Simulation summary

formula  symmetry  system  functional  result  experiment
TlTaO3  Pm-3m  -  r2SCANh  average volume per atom 13.1 Å^3/atom  -
CsTlCu2O2  P-4  -  r2SCAN+U  total magnetic moment per atom 0.00 μB per atom  -
KScS2  R-3m  -  G₀W₀@r2SCAN  computed G0W0+SOC direct band gap 4.42 eV; computed energy difference between the lowest direct and fundamental quasiparticle gaps (G₀W₀ including spin–orbit coupling) 0.91 eV  -
RuFeTi2  Fm-3m, No. 225  -  r2SCAN  ρ 7.71 g cm⁻³; energy above the convex hull of competing phases 21 meV atom⁻¹; cohesive energy per atom 5.60 eV atom⁻¹; Fermi-level density of states 0.21 per eV per atom  -
La16As2O16Te3Se2  C2/m, No. 12  -  r2SCAN+rVV10  computed band gap 0.43 eV  -
Ti3B4N  R-3m, No. 166  -  r2SCAN  orientationally averaged coefficient of linear thermal expansion αL at 300 K from fully quasiharmonic r²SCAN calculations 6.1 ppm/K; proportion of the positive part of the thermal expansion coefficient α at 300 K cancelled by phonons with Grüneisen parameter γ < 0, from the r2SCAN functional 0.00 %; lowest principal thermal expansivity at 300 K from r²SCAN 5.4 ppm/K; maximum coefficient of linear thermal expansion in any direction at 300 K (r2SCAN) 7.1 ppm/K  -
ZnCdSe2  I-42d, No. 122  temperature: 300  HSE06  HSE06 lattice thermal conductivity κ_lat in the c direction at 300 K from the phonon Boltzmann equation 6.39 W/m-K  -
Sc4MgLi2Ge2Si6O24  P-1, No. 2  -  PBE0  formation energy from the elements -2.89 eV atom⁻¹  -
Tl2GeS4  P2_1/c, No. 14  -  r2SCAN+rVV10  ρ 5.46 g cm⁻³; energy above the convex hull of competing phases 35 meV atom⁻¹; cohesive energy per atom 3.40 eV atom⁻¹  -
RuLa3N4S(0 1 1) slab  Pnma, No. 62  -  r2SCAN  ionisation energy 3.19 eV  -
Li2ZnGa  P-43m  (210) surface  r2SCAN  surface formation energy 0.94 J/m^2  -
Al3ZrC3  P6_3/mmc, No. 194  -  r2SCAN  total magnetic moment per atom 0.00 μB per atom  -
W2HfN4  Pbcm, No. 57  -  r2SCAN  formation energy from the elements -1.15 eV atom⁻¹  -
Ti2AlIn3Se10  P1, No. 1  -  r2SCAN+rVV10  formation energy from the elements -0.88 eV atom⁻¹  -
C40 tantalum digermanide(0001) slab  -  -  r2SCAN  surface formation energy 1.85 J/m^2  -
CuC2H6SeCl(0 1 1) slab  P2_1/c, No. 14  -  r2SCAN+rVV10  surface formation energy 0.21 J/m^2  -
zircon-type NbBO4  -  -  HSE06  total magnetic moment per atom 0.00 μB per atom  -
strontium dithionate (SrS2O6)  R-3m, No. 166  -  G0W0 with spin-orbit coupling  computed band gap 8.12 eV  -
NaMgCl3  Pnma  -  r2SCAN  total magnetic moment per atom 0.00 μB per atom  -
calcium pyrovanadate (Ca2V2O7)  Ima2, No. 46  -  DD-r2SCANH  computed band gap 3.61 eV  Ca2V2O7 (P-1): band gap = 2.67 eV (powder, UV-visible absorption edge)
Bi2Y5O6F9  C2, No. 5  temperature: 300  Boltzmann equation in PET-MAD, on a structure that the potential relaxed and DFT didn't  direction-averaged lattice thermal conductivity at 300 K from the phonon BTE with a machine-learning interatomic potential 1.41 W/m-K; direction-averaged LTC in the isotopically pure limit at 300 K (MLP-based phonon BTE) 1.41 W/m-K; phonon ⟨Γ/ω⟩ at 300 K (MLIP, BTE) 5.40 %; κC/(κP + κC) at 300 K (phonon BTE, ML potential) 56.59 %; fractional four-phonon scattering rate Γ4/Γ_tot of heat-carrying phonons at 300 K from the Boltzmann transport equation (BTE) using an ML interatomic potential 7.5 %; phonon mean free path at which the normalized cumulative κL reaches 0.5 (BTE with an MLFF, T = 300 K) 8.2 nm  -
Cs2NiO3  Cmcm  -  r2SCAN+U  ρ 4.64 g cm⁻³; energy above the convex hull of competing phases 99 meV atom⁻¹  -
AlBiLaSr2O4  P4/nmm, No. 129  -  PBEsol  formation energy from the elements -2.68 eV atom⁻¹  -
Ga2Ni4Hf4SbAs  I-42m, No. 121  -  r2SCAN  formation energy from the elements -0.74 eV atom⁻¹  -